{"formula": "copper(I) gallium oxide", "sg": "R3m, No. 160", "case": "6 GPa", "experiment": "CuGaO2 (R-3m) at ambient pressure: volume = 11.32 Å³/atom (diffraction)", "xc": "SevenNet-l3i5 (machine-learned potential)", "V/N [Å3/atom]": 11.8}